DFT results

formula, symmetry, case, theory, remark, result, measured
orthorhombic O4 Si1 Ti1, "Cmmm, No. 65", 5 GPa, PBEsol, -, bulk modulus B 281 GPa, -
tetragonal Ag2 Si2 Sr1, "I4/mmm, No. 139", 2 GPa, LDA, -, volume 18.7 A^3/atom, Ag2 Si2 Sr1 (I4/mmm) at ambient pressure: volume = 20.11 Å³/atom (diffraction)
IrPd2NiGe2, P-4m2, +1.6% uniaxial strain along [001], PET-MAD-S 1.6 (machine-learned potential), -, volume 14.6 A^3/atom, -
Li2Cu3F6, C2/m, -, PBEsol, -, net magnetic moment μ 0.09 μ_B/atom, -
tetragonal Co1 Fe4 Pt3, "I4/mmm, No. 139", biaxially strained by +1.2% in the (001) plane, PET-OMat-S (machine-learned potential), -, elastic strain energy 1.751 meV/atom; direction-averaged in-plane stress σip (positive for tension) 1.760 GPa, -
monoclinic Al3 Ga1 N4, "Cm, No. 8", -, PET-MAD-S 1.6 (machine-learned potential), -, volume 10.7 A^3/atom, -
tetragonal Fe1 Mn1 Ni6, "P4/mmm, No. 123", uniaxial strain ε = +3% along [001], SevenNet-0 (machine-learned potential), -, elastic strain energy 3.811 meV/atom; uniaxial stress (tension positive) 3.807 GPa, -
cubic SrTiO3, -, biaxially strained by -1% in the (111) plane, PET-OMAD-S (machine-learned potential), without LO-TO splitting, maximum zone-center phonon frequency (no LO-TO splitting) 545 cm⁻¹, "unstrained SrTiO3 (cubic perovskite, Pm-3m): highest zone-centre phonon = 546.1 cm⁻¹ (single crystal, 300 K, FTIR reflectivity)"
Ti4CN3, R-3m, -1.5% biaxial strain in the (0001) plane, CHGNet 0.3.0 (machine-learned potential), -, elastic strain energy 4.189 meV/atom; direction-averaged in-plane stress σip (positive for tension) -4.693 GPa, -
tetragonal C2 N3 Nb3 Zr2, "I4mm, No. 107", -, r2SCAN, -, density of states within about 0.2 eV of the Fermi energy 0.356 states/eV per atom, -
rhombohedral Al1 N2 Sc1, "R3m, No. 160", -, PBE, -, "lowest optical phonon frequency at Γ (imaginary shown as negative) 165.3 cm⁻¹; relative permittivity εr (electronic contribution, averaged over directions) 5.966; n∞ (orientational average) 2.442; Δn (ne − no) -0.061", -
monoclinic Al1 Ga3 N2 P2, "Cm, No. 8", uniaxial strain ε = -1.6% along [010], r2SCAN, -, lattice parameter a 13.02 Å; b 3.448 Å; lattice parameter c 6.101 Å; mass density 4.466 g/cm³; mean distance to the closest neighbouring atom 2.057 Å; shortest P nearest-neighbour distance 2.241 Å, -
rhombohedral C2 Hf1 Zr1, "R-3m, No. 166", uniaxial strain ε = -3.6% along [1-100], PET-OMat-S (machine-learned potential), -, volume 12.5 A^3/atom, -
orthorhombic Cr1 Li1 Na1 O4, "Cmcm, No. 63", shear strain of +2.25% between the [001] and [100] directions, PBEsol, -, electron effective mass m* 5.60 m0, -
monoclinic Cd1 Hg1 S2, "Cm, No. 8", uniaxial strain ε = +1% along [100], HSE06@PBE, -, computed smallest direct gap 1.155 eV, -
cubic Co2 Ge1 V1, "Fm-3m, No. 225", at the lattice parameters of VCo2Si, PBE, -, net magnetic moment μ 0.73 μ_B/atom, -
orthorhombic C1 Cu3 Te1, "Pmmm, No. 47", -, PET-OMAD-S (machine-learned potential), -, volume 14.8 A^3/atom, -
LiBaTiBiO6, F-43m, at 12 GPa, PBE, -, volume 12.6 A^3/atom, -
hexagonal La1 Si2, "P6/mmm, No. 191", -, PBEsol, -, ΔEf -0.70 eV atom⁻¹, "La1 Si2 (I41/amd): formation enthalpy = -44.4 kcal/mol, or -0.642 eV/atom (298 K)"
orthorhombic O5 Ta2, "Pmmn, No. 59", biaxially strained by +0.75% in the (001) plane, PBE, doubtful: it includes the strain energy of another functional's geometry, elastic strain energy -8.468 meV/atom, -
SnZnS2, P-6m2, -, PET-OMat-S (machine-learned potential), doubtful: it includes the strain energy of another functional's geometry, ΔEf -0.45 eV atom⁻¹, -
trigonal Ni2 Pt1, "P-3m1, No. 164", -, PBEsol, -, density of states within about 0.2 eV of the Fermi energy 1.567 states/eV per atom; average band velocity magnitude at EF 2.894 10⁵ m/s; spin polarization ratio near the Fermi energy -76.24 %; highest spin moment of any atom 0.792 μB, -
monoclinic Ge3 Hf3 N8, "Pm, No. 6", -, TPSS, -, electron effective mass m* 0.30 m0, -
trigonal Ga1 In1 Sb2, "P3m1, No. 156", -, LDA, -, volume 30.5 A^3/atom, -